DFT results

triclinic Te2Se [P1] | r²SCAN+rVV10 | theoretical density: 5.80 g/cc | energy relative to competing phases: 24 meV/atom | cohesion energy: 2.54 eV per atom
monoclinic V2TcO5 [C2/c] | r²SCAN+U | calculated minimum direct energy gap: 0.88 eV
MgPH2Br [I212121] | r2SCAN | formation enthalpy: -0.66 eV per atom
trigonal calcium orthosilicate [P-3m1] | r2SCAN | net magnetization: 0.00 μB per atom
Li5Mg2B3N6 [P3m1] | r2SCAN | net magnetization: 0.00 μB per atom
Ba2CdH6 [Fm-3m] | r2SCAN | average volume per atom: 15.2 Å^3/atom
tetragonal Ru2MnGe [P4/mmm] | r2SCAN (remark: the magnetic order is undecided) | net magnetization: 0.78 μB per atom
tetragonal Ba2BeB6O12 [I-42m] | r2SCAN | net magnetization: 0.00 μB per atom
TaMnFe4 [F-43m] | r2SCAN | theoretical density: 9.79 g/cc | cohesion energy: 5.08 eV per atom | electronic density of states at the Fermi level N(E_F): 0.439 per eV per atom
Na5VO4(SO4) [P21] | DD-r²SCANH | offset of the lowest direct gap above the band gap computed with DD-r²SCANH: 0.00 eV
CaTe [F-43m] | PBE | average volume per atom: 44.8 Å^3/atom; vs experiment: CaTe (Fm-3m): volume = 31.93 Å³/atom (diffraction)
cubic Mn3ZnC [Pm-3m] | r2SCAN | spin polarization ratio at the Fermi energy (absolute value): 13 %
KI [P63/mmc] | PBE | net magnetization: 0.00 μB per atom
trigonal Li2NpN2 [P-3m1] | r2SCAN | net magnetization: 0.00 μB per atom
orthorhombic CsRbVO3 [Amm2] | r²SCAN+U | formation enthalpy: -2.23 eV per atom
Fe4Sb3S5 [P1] | PBE | theoretical density: 6.40 g/cc | energy relative to competing phases: 69 meV/atom | cohesion energy: 3.92 eV per atom | electronic density of states at the Fermi level N(E_F): 0.52 per eV per atom
hexagonal Mn2Cu3Al [P63/mmc], double counting: fixed, kelvin: 600 | PBEsol+DMFT at 600 K with a fixed double counting, paramagnetic | DMFT gap in the paramagnetic phase: 0.0 eV | largest long-time local moment (z component, paramagnetic DMFT): 3.6 Bohr magnetons | maximum instantaneous local moment along a single axis (DMFT): 3.75 Bohr magnetons
rhombohedral Ca4CoO5 [R-3m] | r²SCAN+U | theoretical density: 3.88 g/cc
orthorhombic K2Cr3F9 [Amm2] | r²SCAN+U | formation enthalpy: -2.93 eV per atom
ZnAl2Se4 [I-4] | PBE | theoretical density: 4.15 g/cc | energy relative to competing phases: -15 meV/atom | cohesion energy: 3.47 eV per atom; vs experiment: density = 4.37 g/cm³ (chalcopyrite type)
rhombohedral AgPbBr3 [R-3] | r²SCAN+rVV10 | average volume per atom: 31.2 Å^3/atom
gamma-tellurium(IV) oxide [P212121] | r2SCAN | theoretical density: 5.57 g/cc | energy relative to competing phases: -64 meV/atom | cohesion energy: 3.71 eV per atom; vs experiment: TeO2 (P41212): cohesive energy = 3.57 eV per atom (heats of formation); TeO2 (paratellurite, P41212): density = 5.9 g/cm³ (single crystal, 293 K)
LiInSi2Se6 [I-42d] | r²SCAN+rVV10 | formation enthalpy: -0.69 eV per atom
BaHg2Tl2 [P42/mnm] | r2SCAN | calculated band gap: 0.00 eV